CoPd (Pm-3m, #221) was studied in RPBE, where its density of electronic states g(E) within roughly 0.2 eV on either side of the Fermi level equals 1.587 states/eV per atom, its Fermi-surface average of v<sub>F</sub> equals 2.474 10⁵ m/s, its spin polarisation near the Fermi level equals -88.05 % and its largest on-site spin moment equals 2.011 Bohr magnetons. In experiments on CoPd (alloy, Fm-3m), the ordered moment is 2 μB (for Co, neutron diffuse scattering).

Within r2SCAN+rVV10, Sn3C2Ge (Imm2) is found to have a density of electronic states g(E) within roughly 0.2 eV on either side of the Fermi level of 0.071 states/eV per atom.

Ag<sub>2</sub>CoAl (Fm-3m, #225) was studied in DFT-PBEsol, where its density of electronic states g(E) within roughly 0.2 eV on either side of the Fermi level equals 1.201 states/eV per atom, its Fermi-surface average of v<sub>F</sub> equals 2.590 10⁵ m/s, its spin polarisation near the Fermi level equals -70.14 % and its largest on-site spin moment equals 1.348 Bohr magnetons.

Within SCAN, Heusler LiAg<sub>2</sub>In (Fm-3m, #225) is found to have a density of electronic states g(E) within roughly 0.2 eV on either side of the Fermi level of 0.260 states/eV per atom and a Fermi-surface average of v<sub>F</sub> of 13.19 10⁵ m/s.

Be2Ta3 (P4/mbm) was studied in DFT-r2SCAN, where its density of electronic states g(E) within roughly 0.2 eV on either side of the Fermi level equals 0.711 states/eV per atom.

TaCrN<sub>2</sub> (P4/mmm, #123) (under biaxial strain of +1.5% in the (001) plane) was studied in DFT-PBEsol, where its density of electronic states g(E) within roughly 0.2 eV on either side of the Fermi level equals 0.452 states/eV per atom, its Fermi-surface average of v<sub>F</sub> equals 6.125 10⁵ m/s, its spin polarisation near the Fermi level equals 9.23 %, its largest on-site spin moment equals 2.345 Bohr magnetons, its energy relative to the unstrained structure equals 8.911 meV/atom and its avg. in-plane stress (+ = tension) equals 9.867 GPa.

Within r2SCAN+rVV10, TaNbCN (P3m1) (-1.2% biaxial strain in the (0001) plane) is found to have a density of electronic states g(E) within roughly 0.2 eV on either side of the Fermi level of 0.538 states/eV per atom.

Within optB88-vdW, ordered ZrNbSi<sub>1.5</sub>Ge<sub>0.5</sub> (Pm, #6) (remark: doubtful: the average over energy may be far from the value at the Fermi level itself, and can even change the other way) is found to have a density of electronic states g(E) within roughly 0.2 eV on either side of the Fermi level of 0.480 states/eV per atom.

Zr<sub>3</sub>Al (Pm-3n, #223) was studied in rVV10, where its density of electronic states g(E) within roughly 0.2 eV on either side of the Fermi level equals 1.128 states/eV per atom.

PtNi3Si4 (Pm) (-0.5% biaxial strain in the (001) plane) was studied in revPBE, where its density of electronic states g(E) within roughly 0.2 eV on either side of the Fermi level equals 0.301 states/eV per atom, its energy relative to the unstrained structure equals 0.612 meV/atom and its avg. in-plane stress (+ = tension) equals -1.417 GPa.

monoclinic Re2S3Se (Cm, #8) was studied in DFT-PBE, where its density of electronic states g(E) within roughly 0.2 eV on either side of the Fermi level equals 0.276 states/eV per atom.

Within DFT-PBE, Pb3ZnTaP4 (P-43m) (at 8 GPa) is found to have a density of electronic states g(E) within roughly 0.2 eV on either side of the Fermi level of 0.475 states/eV per atom.